Formula, Space group, System, Theory, Remark, Volume [Å³ per atom], experimental value
Sn3TeSe8, R-3m, -, r2SCAN+D3(BJ)-ATM, -, 27.2, -
sodium niobate, #99, -, SCAN, -, 12.7, NaNbO3 (Pbcm): volume 11.89 Å³/atom (diffraction)
K3MgCoBiO6, #5, -, SevenNet-l3i5 (machine-learned potential), -, 14.3, -
ilmenite-type zinc metastannate, #148, -, HSE06, -, 11.4, -
TaWNiCu, Pmmm, -, PET-OMat-S (machine-learned potential), -, 14.2, -
Mo3WN8, #187, -, HSE06, -, 9.3, -
211 MAX phase vanadium aluminum carbide, -, -1% biaxial strain in the (11-20) plane, TM, -, 11.6, -
Zn3Y, #221, -, PET-MAD-S 1.6 (machine-learned potential), -, 18.8, Zn3Y (Pnma): volume 18.62 Å³/atom (diffraction)
hafnium disulfide, #60, -, rSCAN, -, 21.8, -
Ag3Au5, #38, -, MACE-MPA-0 (machine-learned potential), -, 18.0, -
SrMg2Ti2O7, #44, -, PBEsol, -, 11.0, -
RuRh2Ga3, #123, -, HISS, -, 13.2, -
Nb3Co4Zn, R-3m, -, MACE-MPA-0 (machine-learned potential), -, 14.0, -
GaAl2As2Sb, #119, -, LDA, -, 24.3, -
RbK2LaBr6, #146, +1% biaxial strain in the (0001) plane, LDA, -, 37.5, -
2H-copper gallium oxide, -, -, r2SCAN+D3(BJ)-ATM, -, 10.8, CuGaO2 (R-3m): volume 11.32 Å³/atom (diffraction)
Ti3Ru, P4/mmm, -, AM05, -, 15.4, -
PbHg4Se2Te3, I-4m2, -, N12, -, 35.1, -
PbSiGe6, I-4, +3% biaxial strain in the (001) plane, r2SCAN+SOC, -, 25.2, -
MgCd2BeTe4, #6, -, PET-MAD-S 1.6 (machine-learned potential), -, 31.4, -
PdNb2S4TeSe, #8, -, rVV10, -, 21.8, -
Ba2SrSO6, #225, -, PET-OMAD-S (machine-learned potential), -, 13.5, -
NbW, #65, -, r2SCAN+D3(BJ), -, 16.5, -
NaYIn2Cl6, #146, -, SevenNet-0 (machine-learned potential), -, 30.4, -
Tl2O2ClI, #25, -, HSE06+D3(BJ), -, 22.5, -
Mg5ZnO6, R32, -0.5% biaxial strain in the (0001) plane, OFR2, -, 10.9, -
Hf2CrN3, #71, -0.75% biaxial strain in the (001) plane, r2SCAN, -, 10.8, -
BaTi2N3, Immm, -, HSE06, -, 13.1, -
Ca2CoO3, #71, -, rigid-ion Morse (force field), doubtful: it relaxed to a cell whose proportions differ from the given one's by over 8%, 12.8, Ca2CoO3 (Cm): volume 19.71 Å³/atom (diffraction)
AgGa2Al5, #69, -, HSE06, -, 16.8, -
ClF, P21/c, at 6 GPa, r2SCAN+D3(BJ), -, 14.6, -
BiP3S6, P21/m, -, PET-MAD-S 1.6+D3(BJ) (machine-learned potential), -, 21.9, -